{"compound": "rhombohedral Li4Mg2PbSn", "space_group": "R-3m", "system": "-3% uniaxial strain along [0001]", "method": "PBE", "lattice constant a [Å]": 4.777, "lattice constant c [Å]": 22.68, "density [g/cm³]": 4.471, "mean distance to the nearest neighbour [Å]": 2.816, "shortest distance from Li to its first shell of neighbours [Å]": 2.810, "longest distance from Li to its first shell of neighbours [Å]": 2.922}
{"compound": "tetragonal germania", "system": "+1.5% uniaxial strain along [110]", "lab value": "unstrained GeO2 (rutile-type, P42/mnm): highest zone-centre phonon = 873 cm⁻¹ (300 K, micro-Raman spectroscopy)", "method": "PBE", "remark": "without LO-TO splitting", "highest zone-center phonon frequency [cm-1]": 773}
{"compound": "chalcopyrite magnesium silicon nitride", "space_group": "I-42d", "system": "at 7.5 GPa", "method": "PBE", "volume [Å³/atom]": 10}
{"compound": "orthorhombic Sc2AlN3", "space_group": "Immm", "system": "+1.5% biaxial strain in the (001) plane", "method": "LDA", "volume [Å³/atom]": 10}
{"compound": "Si3Ge2C3", "space_group": "Cmm2", "system": "-0.75% biaxial strain in the (001) plane", "method": "GFN1-xTB (tight binding)", "volume [Å³/atom]": 14}
{"compound": "rhombohedral scandium aluminate (ScAlO3)", "space_group": "R3", "system": "-1.5% biaxial strain in the (0001) plane", "method": "HSE06", "computed smallest direct gap [eV]": 6.521}
{"compound": "tetragonal EuHgCl4", "space_group": "I41/a", "method": "PBE+U", "largest spin moment on one atom [μB]": 6.730}
{"compound": "trigonal CdZn3O4", "space_group": "P3m1", "lab value": "CdZn3O4 (alloy, P63mc): band gap = 2.46 eV (film, near-band-edge luminescence)", "method": "PBEsol", "remark": "doubtful: the gap is so narrow that the bands may be crossed or inverted", "computed band gap [eV]": 0.1}
{"compound": "triclinic Zn4Sn2SiGeN8", "space_group": "P1", "system": "-3% biaxial strain in the (001) plane", "method": "r2SCAN", "mean electron effective mass [m_e]": 0.18}
{"compound": "NiAs-type BaO", "space_group": "P63/mmc", "lab value": "BaO (Fm-3m): static permittivity = 34 (298 K)", "method": "PBEsol", "static dielectric constant": 26}
{"compound": "orthorhombic Mg3Cd5Te8", "space_group": "Amm2", "system": "Amm2 order with 54% unlike pairs", "method": "PET-MAD-S 1.6+D3(BJ) (machine-learned potential)", "lowest optical phonon at the zone centre (negative if imaginary) [cm⁻¹]": 28.49}
{"compound": "LiBiHf2O6", "space_group": "P4/mmm", "method": "MACE-MPA-0 (machine-learned potential)", "formation energy [eV/atom]": -2.7}
{"compound": "tetragonal NaTi2CAs", "space_group": "P4mm", "system": "-3.6% uniaxial strain along [100]", "method": "MACE-MPA-0 (machine-learned potential)", "energy relative to the unstrained cell [meV/atom]": 4.724, "uniaxial stress, positive in tension [GPa]": -2.043}
{"compound": "trigonal Li2RhAlO4", "space_group": "P-3m1", "method": "PBEsol", "lattice constant a [Å]": 2.987, "lattice constant c [Å]": 11.10, "density [g/cm³]": 4.025, "mean distance to the nearest neighbour [Å]": 1.821}
{"compound": "trigonal Zn2SeS", "space_group": "P3m1", "system": "+1% uniaxial strain along [11-20]", "method": "PBE", "computed smallest direct gap [eV]": 1.524}
{"compound": "tetragonal ScGaAlN3", "space_group": "I4mm", "system": "-3% biaxial strain in the (001) plane, other dimensions held", "method": "PBEsol", "remark": "doubtful", "mean electron effective mass [m_e]": 0.18}
{"compound": "beta-gallium(III) nitride", "system": "+1% uniaxial strain along [111]", "lab value": "unstrained GaN (F-43m): highest zone-centre phonon = 552 cm⁻¹", "method": "PBEsol", "remark": "without LO-TO splitting", "highest zone-center phonon frequency [cm-1]": 532}
{"compound": "MgI2", "space_group": "R-3m", "system": "+3% biaxial strain in the (0001) plane", "method": "GW (G0W0@PBE)", "computed band gap [eV]": 4.7}
{"compound": "rhombohedral Hf6AlC7", "space_group": "R-3m", "method": "r2SCAN", "remark": "doubtful", "density of states within about 0.4 eV of the Fermi level [states/eV per atom]": 0.263}
{"compound": "tetragonal NiGa4Al", "space_group": "I4/mcm", "method": "PBE", "net magnetic moment [μB/atom]": 0.0}
{"compound": "WMoTe4", "system": "sheet, +2% uniaxial strain along a shortest lattice vector", "method": "r2SCAN", "ionization energy [eV]": 4.9}
{"compound": "B3PAs2", "space_group": "Imm2", "method": "PET-MAD-S 1.6 (machine-learned potential)", "volume [Å³/atom]": 13}
{"compound": "rhombohedral CuAsF4", "space_group": "R-3m", "system": "on the lattice of CuSbF4", "method": "PBE", "computed band gap [eV]": 0.7}
{"compound": "orthorhombic YReOs2Si2", "space_group": "Cmmm", "method": "optB86b-vdW", "volume [Å³/atom]": 16}